Computed values

DD-RSH-CAM predicts that trigonal AgAlSe$_2$ (P3m1, no. 156) (under uniaxial strain of +1% in the [1-100] direction) has a calculated band-gap energy of 1.91 eV. As measured, unstrained AgAlSe2 (I-42d) has a band gap of 2.55 eV.
DD-r2SCANH gives tetragonal Cd$_2$GeSiAs$_4$ (I-4, no. 82) (at 6 gigapascals) a calculated band-gap energy of 1.49 eV.
HSE12s predicts that orthorhombic ordered Cd$_{0.5}$Zn$_{0.5}$Se (Pmc2$_1$, no. 26) has a calculated band-gap energy of 1.97 eV. Experimentally, Cd0.5Zn0.5Se (alloy, F-43m) has a band gap of 2.1 eV (experimental value quoted from Adachi's 2009 compilation).
PBEsol+DMFT gives η-Mn$_3$N$_2$ (I4/mmm, no. 139) ((001)-plane biaxial strain: +3%) a calculated band-gap energy of 0.00 eV.
HSEsol predicts that tetragonal La$_2$Cu (I4/mcm, no. 140) has a calculated band-gap energy of 0.00 eV.
AM05 predicts that CdSc2Se4 (P-42m) (on the lattice of CdGa2Se4) has a calculated band-gap energy of 1.42 eV.
HSE06 hybrid DFT gives Ta3Si (I4/mmm) (on the lattice of Zr3Si) a calculated band-gap energy of 0.00 eV. As measured, unstrained Ta3Si (A15, Pm-3n) has a band gap of 0 eV (a metal, no gap).
rVV10+SOC gives VSn2S2Se4 (P3m1) a calculated band-gap energy of 0.00 eV.
HSE06 hybrid DFT gives rhombohedral ZnHfN$_2$ (R-3m, no. 166) a calculated band-gap energy of 2.63 eV.
SCAN gives Ta4GaC2As (P-6m2) a calculated band-gap energy of 0.00 eV.
PBEsol+DMFT gives SrCuO2 (Cmcm) a calculated band-gap energy of 1.56 eV. As measured, it has a band gap of 1.42 eV (single crystal, 300 K, polarized absorption).
HSE06 hybrid DFT gives cubic ScHfIrCu (F-43m, no. 216) a calculated band-gap energy of 0.00 eV.